C1 Cs1 O5 Pu1 (No. 194) was studied in MACE-MPA-0 (machine-learned potential), where its bulk modulus B equals 33 GPa. Within r2SCAN, As1 Au1 Te1 (No. 15) is found to have a hole effective mass (harmonic mean over directions) of 0.237 m₀. Bi1 La1 O6 Sr1 Zr1 (No. 146) was studied in r2SCANh, where its calculated min. direct gap equals 4.724 eV and its median energy of optical transitions equals 8.566 eV. Within rVV10, C1 O2 (No. 225) (under an applied pressure of 6 GPa) is found to have a cell volume per atom of 7.6 A^3/atom. In experiments on C1 O2 (Pa-3) at ambient pressure, the volume is 14.82 Å³/atom (150 K, diffraction).